Calculated properties

Ba2RuNbO6 in P4/mmm, No. 123, +1.5% isotropic strain within the (110) plane; LDA; magnetic moment 0.1 μB per atom
hafnium tetrachloride in P2/c, No. 13, +2% [100] uniaxial strain, lateral dimensions fixed; PBE+D3(BJ); static relative permittivity 5
cobalt antimony sulfide in P213, No. 198, -1.5% [001] uniaxial strain, lateral dimensions fixed; PBE; electron effective mass 3.11 m_0
Sc2GaN3 in P-3m1, No. 164; MACE-MPA-0 (machine-learned potential); formation energy -1.3 eV/atom
BaSr2Ti3O9 in Cmmm, No. 65; WC; calculated lowest direct bandgap 2.011 eV
ZrPtS2Se2, freestanding sheet, +3% in-plane uniaxial strain perpendicular to the shortest lattice vector; PET-OMat-S+D3(BJ) (machine-learned potential); strain energy per atom 4.681 meV per atom; uniaxial stress (tension positive) 1.416 N/m
Li2NbPO6 in R3; PBE; Voigt–Reuss–Hill shear modulus 42.90 GPa; polycrystalline Young's modulus (Hill) 111.2 GPa; elastic modulus C11 266.7 GPa; elastic modulus C12 122.7 GPa; elastic modulus C13 10.94 GPa
willemite-II silicon nitride in I-43d, No. 220, -1.5% axial strain in the [001] direction; GFN1-xTB (tight binding); atomic volume 10 A^3/atom; vs experimental value: unstrained Si3N4 (P63/m): volume = 10.39 Å³/atom (150 K, diffraction)
BiIn3O6 in R3, No. 146; MACE-MPA-0 (machine-learned potential); formation energy -1.6 eV/atom
InAlP2 in P-4m2, No. 115; PBEsol; ρ 3.717 g cm⁻³; nearest-neighbor distance averaged over all atoms 2.420 Å; unit-cell parameter a 4.007 Å; cell length c 5.668 Å; mean bond length between the In site and its 4 nearest neighbours 2.528 Å
hafnium orthosilicate in Cmmm, No. 65, +4.5% shear, axes [010] and [100]; PBE; electron effective mass 0.53 m_0
Ti2TaNbRu4 in P4/mmm, No. 123; PET-OMat-S (machine-learned potential); bulk modulus K 220 GPa
AuCu5Sn4Bi2 in Cm, No. 8; r²SCAN; unit-cell parameter a 22.36 Å; b lattice parameter 4.247 Å; cell length c 5.140 Å; ρ 9.578 g cm⁻³; nearest-neighbor distance averaged over all atoms 2.643 Å; cell angle beta (conventional cell) 90.37 degrees
CsCl-type LiAg in Pm-3m; revPBE+D3(BJ); Poisson's ratio (Hill) 0.331
BaCaTi2O6 in Imm2, No. 44; PBEsol; lowest Γ-point phonon frequency excluding acoustic modes (imaginary reported as negative) -102.4 cm-1
VSnSe3S, sheet, -0.8% biaxial strain in its plane; PBE; magnetic moment 0.1 μB per atom
PbCdSe2 in P3m1, No. 156; PBE; atomic volume 35 A^3/atom
BaPbSn2O6 in P4/mmm; LDA+U (remark: doubtful); harmonic mean of the directional hole effective masses 1.401 m_0
rock-salt zinc(II) oxide; LDA; calculated lowest direct bandgap 2.533 eV; vs experimental value: ZnO (wurtzite, P63mc): band gap = 3.2 eV
TaReS2Te2 in P3m1, No. 156; r2SCAN+D3(BJ); mean density of states in a window of roughly ±0.2 eV centred on EF 0.757 states/eV per atom
FeCr2S2Se2 in C2/m, -0.8% biaxial strain in the (001) plane; vdW-DF-C09; mean density of states in a window of roughly ±0.2 eV centred on EF 0.563 states/eV per atom; electron spin polarization in an energy window around EF 79.08 %; highest spin magnetic moment among all atomic sites 2.951 μB
W4GeSi7 in Pm, No. 6, -1.6% isotropic strain within the (001) plane; PBE; longest Ge–neighbour distance in the first coordination sphere 2.696 Å; εzz (z normal to the (001) plane) 0.634 %
manganese metasilicate in R3c, No. 161, under 2.5 GPa; PBEsol (remark: doubtful); harmonic mean of the directional hole effective masses 3.082 m_0
hafnium monosilicide in P63/mmc, No. 194; PBEsol (remark: doubtful); mean density of states in a window of roughly ±0.2 eV centred on EF 0.291 states/eV per atom; mean Fermi velocity ⟨vF⟩ 4.920 10⁵ m/s